Calculated properties

Formula; Symmetry; lab value; Functional; Volume per atom [Å³ per atom]
CuNpPO; P4/nmm, No. 129; volume = 14.57 Å³/atom (100 K, diffraction); r2SCAN meta-GGA; 14.8
ZrAl; P6mm; -; r2SCAN meta-GGA; 19.3
gallium(III) phosphate; P2_1/c, No. 14; GaPO4 (P3121): volume = 12.74 Å³/atom (293 K, diffraction); DFT (PBE); 8.8
Cs2Pd3S4; Fmmm; Cs2Pd3S4 (C2/m): volume = 25.94 Å³/atom (diffraction); r2SCAN+rVV10; 25.9
TiCaF5; C2/c, No. 15; volume = 14.94 Å³/atom (293 K, diffraction); DFT (PBE); 15.4
CsPbCl3; P4/mbm; CsPbCl3 (Pm-3m): volume = 35.22 Å³/atom (diffraction); r2SCAN+rVV10; 34.7
La2SbO6B; Pm, No. 6; -; DFT (PBE); 14.6
InPt2La2; P4/mbm, No. 127; -; DFT (PBE); 25.1
BeFeRbAs2; Cmme, No. 67; -; r2SCAN+rVV10; 21.5
Li2VIO7; P1; -; r2SCAN+U; 11.3
NdLi2; I4/mmm, No. 139; -; r2SCAN+rVV10; 25.6
KEuTi2O6; P4/mmm; -; r2SCAN meta-GGA; 11.7